Computed values

Crystal	Space group	Functional	Result	experiment
Mg3Rh	P4/mmm	r²SCAN	volume 18.3 Å^3/atom	Mg3Rh (P63cm): volume 18.62 Å³/atom (diffraction)
Cr2SiO6	P4_2/mnm	r²SCAN	total magnetic moment per atom 0.44 Bohr magnetons per atom	-
SrLa4Sb4Te	I4/mmm	r²SCAN	total magnetic moment per atom 0.00 Bohr magnetons per atom	-
BaMoO3Cl2	P1	r2SCAN+rVV10	enthalpy of formation -2.39 eV atom⁻¹	-
Na2RuTaO6	P2_1/c	r²SCAN	crystal density 6.30 g/cm^3; ΔE vs. competing phases 20 meV/atom	-
Na3MoSe3	R-3	r²SCAN	total magnetic moment per atom 0.00 Bohr magnetons per atom	-
La3SmAl2	Fmm2	PBEsol with Hubbard-I f levels	calculated Hubbard-I band gap, where it vanishes or is determined by a 4f level 0.0 eV	-
ZrTi2S6	P-31m	HSE	calculated Eg 1.06 eV	-
Ra2NiPoO6	Fm-3m	r2SCAN+U	calculated smallest valence-to-conduction band separation at the same k-point 0.06 eV	-
NaMgAs	R-3m	rev-vdW-DF2	total magnetic moment per atom 0.00 Bohr magnetons per atom	-
RaFeF5	P21	r2SCAN+U	enthalpy of formation -3.33 eV atom⁻¹	-
Li7VO4F4	F-43m	r²SCAN	total magnetic moment per atom 0.00 Bohr magnetons per atom	-
MgP2	Pna21	derived from the RPA on formation and cohesion (on PBEsol's orbitals)	E_form(RPA) normalised by the number of P atoms -0.69 eV	-
CoFeO(PO4)	Imma	r²SCAN	highest magnetic moment on any atom 3.79 Bohr magnetons; magnetic polarization J 0.20 T; magnitude of the spin polarization at the Fermi level 62 %; energetic preference for ferromagnetism over the lowest-lying alternative ordering -74 meV per magnetic atom	-
Lu3HgN	Pm-3m	GGA-PBE	crystal density 12.03 g/cm^3; ΔE vs. competing phases -44 meV/atom; cohesive energy (E_coh) 4.52 eV atom⁻¹; DOS at EF 0.18 per eV per atom	-
YPtGe	Imm2	r²SCAN	calculated Eg 0.00 eV	-